DFT results

The (11-2) surface of Ta2NiAs (space group #11) (no spin) was studied in DFT-r2SCAN, where its E_vac − E_F equals 4.38 eV. ZnF2 (space group #136) (temperature: 300, grain: 20) was studied in Boltzmann equation in PET-MAD, on a structure that the potential relaxed and DFT didn't, where its κ_C/(κ_P + κ_C) at room temperature (phonon BTE, ML potential) equals 5.53 %, its Γ_4ph/Γ_total of heat-carrying modes (300 K, BTE, ML potential) equals 12.4 %, its thermal-conductivity-weighted median phonon mean free path at room temperature from the BTE with a machine-learning interatomic potential equals 10.4 nm, its 300 K lattice thermal conductivity (LTC) along a from the Peierls–Boltzmann equation using a machine-learned potential equals 6.54 W m⁻¹ K⁻¹, its bb component of the lattice thermal conductivity tensor at room temperature (BTE with MLIP force constants) equals 6.54 W m⁻¹ K⁻¹ and its lattice thermal conductivity along [001] at room temperature obtained by solving the BTE with MLIP force constants equals 8.71 W m⁻¹ K⁻¹. Within DFT-r2SCAN, Cu2MgGeTe4 (space group #121) is found to have a shear modulus μ of 22 GPa and a Young's modulus of 57 GPa. ferroelectric LiTaO3 (space group #161) was studied in DFT-r2SCAN, where its average volume per atom equals 10.5 Å³ per atom. As measured, it has a volume of 10.57 Å³/atom (293 K, diffraction). Within DFT-r2SCAN, CuVF6 (space group #2) is found to have an average volume per atom of 12.1 Å³ per atom. low clinoenstatite MgSiO3 was studied in DFT-r2SCAN, where its ΔH_f equals -3.08 eV/atom. Experiment gives it a formation enthalpy of -3083.2 kJ/mol for Mg2Si2O6 (clinoenstatite, 298 K). Within Boltzmann equation in r²SCAN, with Th's mass set to 91.2, K2ThS3 (space group C2/m) (temperature: 300, mass of: Th, mass: 91.2) is found to have a coherence fraction κ_C/(κ_P + κ_C) at room temperature from r2SCAN BTE calculations with one element's mass modified of 9.00 %, a four-phonon contribution to the total scattering rate of heat-carrying phonons at room temperature with one element's mass modified (BTE, r2SCAN) of 15.0 %, a phonon mean free path at 50% cumulative lattice thermal conductivity at room temperature (BTE, r2SCAN, one element's mass changed) of 19.7 nm, a r2SCAN phonon thermal conductivity in the a direction at room temperature from Boltzmann transport theory with one element's mass artificially altered of 2.73 W m⁻¹ K⁻¹, a b-direction κ_ph at room temperature from the Peierls–Boltzmann equation at the r²SCAN level, with one element assigned a different atomic mass of 2.22 W m⁻¹ K⁻¹ and a phonon thermal conductivity in the c direction at room temperature from the BTE with r2SCAN force constants and one element assigned a different mass of 1.81 W m⁻¹ K⁻¹. perovskite MgGeO3 was studied in DFT-HSE06, where its total magnetic moment per atom equals 0.00 Bohr magnetons per atom.